We ran PBE on Ta₂NbCrV₂C₄ (Pm) and found that its density is 9.519 g/cm³, its mean distance to the nearest neighbour is 2.074 Å, its lattice constant a is 5.268 Å, its lattice constant b is 3.046 Å, its lattice constant c is 7.343 Å and its β of the conventional cell is 103.5 °.

We ran rSCAN on Cd3ZnPbSeTe4 (C222) and found that its mean electron effective mass is 0.20 electron masses.

When ZrO₂ (zirconium oxide) (P4₂/nmc) ((001) biaxial strain, ε = -3%) is calculated with PBE, the energy relative to the unstrained cell is 36.66 meV/atom and the mean in-plane stress, positive in tension is -17.22 GPa.

When AgCu₂In (Pm) is calculated with r2SCAN, the mean distance from the In site to its 12 nearest neighbours is 2.821 Å.

When Ge3Si7 (Cm) (-1% biaxial strain in the (100) plane) is calculated with GFN1-xTB (tight binding), the hole mass (harmonic mean over directions) is 0.234 m_e, the energy relative to the unstrained cell is 2.247 meV/atom and the mean in-plane stress, positive in tension is -1.608 GPa.

When Ni₃Ag₃Al₂ (Pmm2) ((001) biaxial strain, ε = +1%) is calculated with LDA, the volume is 13.3 Å³ per atom.

We ran PBE on RbSnBr₃ (rubidium tin bromide) (Pm3̄m) ((111) biaxial strain, ε = +1%) and found that its hole mass (harmonic mean over directions) is 0.067 m_e, its energy relative to the unstrained cell is 0.457 meV/atom and its mean in-plane stress, positive in tension is 0.191 GPa.

We ran PBE on LaYSc2O6 (P-3m1) (+3% biaxial strain in the (10-10) plane, other dimensions held) and found that its mean distance to the nearest neighbour is 2.166 Å, its shortest distance from La to its first shell of neighbours is 2.433 Å and its longest distance from La to its first shell of neighbours is 2.456 Å.

We ran PET-MAD-S 1.6 (machine-learned potential) on Ti₄VC₂N₃ (R3m) and found that its lowest optical phonon at the zone centre (negative if imaginary) is 120.9 cm⁻¹.

We ran GW (G0W0@PBE) on Ba₂ZrPbO₆ (Fm3̄m) (keeping the Ba₂ZrTiO₆ lattice) and found that its calculated band gap is 4.20 eV.

In the lab, unstrained Ca2SiO4 (Pnma) shows a volume of 14.02 Å³/atom (diffraction). When gamma-Ca2SiO4 (Pnma) (+2% biaxial strain in the (100) plane) is calculated with rigid-ion Morse (force field), the volume is 14.1 Å³ per atom.

We ran PET-OMat-S (machine-learned potential) on MnP-type iron arsenide (Pnma) ((001) biaxial strain, ε = -1.5%) and found that its energy relative to the unstrained cell is 5.943 meV/atom and its mean in-plane stress, positive in tension is -4.862 GPa.